{"formula": "ZrNbZn6", "sg": "Cmmm", "case": "Cmmm order", "xc": "HISS", "remark": "doubtful: it includes the strain energy of another functional's geometry", "total energy with respect to the P4/mmm-ordered phase [meV/atom]": 0.755}
{"formula": "WGeO₄", "sg": "P-42₁m, tetragonal", "xc": "DFT (r2SCAN)", "volume per atom [Å³/atom]": 10.3}
{"formula": "ZnAsP", "sg": "I2₁2₁2₁, orthorhombic", "xc": "DFT (r2SCAN)", "calculated band gap [eV]": 0.90}
{"formula": "Pb4CdS4Te", "sg": "I4/m", "xc": "MACE-MPA-0 (machine-learned potential)", "frequency of the lowest Γ-point optical mode (negative values denote imaginary frequencies) [cm⁻¹]": -41.33}
{"formula": "BiHgBaNa", "sg": "F-43m, cubic", "xc": "B3LYP", "volume per atom [Å³/atom]": 35.9}
{"formula": "In4C3", "sg": "R-3m", "xc": "SevenNet-0 (machine-learned potential)", "GH [GPa]": 50.50, "E_VRH [GPa]": 134.6, "elastic stiffness coefficient c11 [GPa]": 206.8, "elastic stiffness coefficient c12 [GPa]": 111.2, "elastic stiffness coefficient c13 [GPa]": 81.62, "elastic stiffness coefficient c33 [GPa]": 241.9}
{"formula": "B2 neptunium monoarsenide", "expt.": "NpAs (Fm-3m): bulk modulus 70 GPa (high-pressure X-ray diffraction)", "xc": "DFT-PBEsol", "bulk modulus B [GPa]": 109}
{"formula": "C₆H₄S₄", "sg": "P2₁/c, monoclinic", "xc": "HSE06+D3(BJ)", "calculated smallest direct gap [eV]": 2.223}
{"formula": "Ga₄CuIr₃La₂", "sg": "P-4m2, tetragonal", "case": "biaxial ε∥ = -2%, (110) plane", "xc": "DFT (r2SCAN)", "remark": "doubtful", "strain energy Es [meV/atom]": 2.087}
{"formula": "In₂BaTe₄", "sg": "I422, tetragonal", "xc": "DFT (r2SCAN)", "electron effective mass [m_e]": 0.26}
{"formula": "GaMo₄GeC₂", "sg": "P-6m2, hexagonal", "case": "under uniaxial strain of -4.5% in the [0001] direction", "xc": "TM", "DOS within ~0.2 eV of EF [states/eV per atom]": 0.525}
{"formula": "VCu3", "sg": "P63/mmc", "xc": "DFT-PBEsol", "remark": "not the ground state", "E_f [eV atom⁻¹]": 0.20}